Computed values

Formula & Symmetry & Case & Theory & Volume [Å3/atom] & experiment \\
\hline
LiMgMn3Si8B48 & Pm & - & r2SCAN & 9.2 & - \\
BaCaAu2As2 & Pnnm & - & r2SCAN+rVV10 & 24.6 & - \\
PtTiF₇ & C2/c & - & HSE06+D3 & 13.5 & - \\
RuAl2Sn4 & Pmma & - & r2SCAN & 24.9 & - \\
CoPd11Tl4H4 & I4/mmm & no spin & r2SCAN & 13.5 & - \\
La3AlO & Pm-3m & - & r2SCAN+rVV10 & 25.3 & - \\
YSiO₂N & Pnma & - & r2SCAN & 9.6 & YSiO2N (Cmcm): volume 12.95 Å³/atom (diffraction) \\
Ni₃(PO₄)₂ & Cmce & - & r2SCAN+U & 9.7 & Ni3(PO4)2 (P21/c): volume 10.65 Å³/atom (diffraction) \\
MgFe₂(CO₃)₄ & P1̄ & - & r2SCAN+U & 9.9 & - \\
Cr₄TcMn₅H₁₀ & P4/m & - & r2SCAN & 7.8 & - \\
RhZn3Sb3 & Pm & - & r2SCAN+rVV10 & 21.0 & - \\
La₂TiWS₆ & P1̄ & - & r2SCAN+rVV10 & 21.6 & - \\
IrTaO₄ & Cmmm & - & r2SCAN & 11.3 & - \\
Ga5Si & C2/c & - & r2SCAN & 19.0 & - \\
Ga2O & Pca21 & - & r2SCAN & 16.2 & - \\
GdFe₃Si₂ & P6₃/mmc & - & r2SCAN & 15.2 & - \\
Ni₂MoS₅ & P6̄m2 & - & r2SCAN+rVV10 & 16.4 & - \\
SiB₂ & C222 & spin polarization neglected & r2SCAN & 11.9 & - \\
CaLa₃Mg₅ & Pm & - & r2SCAN & 29.8 & - \\
Mg₂Sc₂Se₅ & C2/m & - & r2SCAN+rVV10 & 22.5 & - \\
Lu(BH₄)₃ & Fm3̄c & - & r2SCAN & 9.7 & - \\
SnSi5 & Imm2 & - & r2SCAN & 22.2 & - \\
Cs₅InTe₄ & P4̄2m & - & r2SCAN+rVV10 & 60.2 & - \\
KAlBi & Pbcm & - & r2SCAN & 34.2 & - \\